Computed values

formula; space group; case; functional; volume per atom [Å³ per atom]; expt.
ε-ZrH2; I4/mmm; at 16 GPa; DFT-LDA; 8.0; ZrH2 (I4/mmm) at ambient pressure: volume 9.09 Å³/atom (diffraction)
α-Ta; -; -; LAK; 19.0; volume 18.06 Å³/atom (diffraction)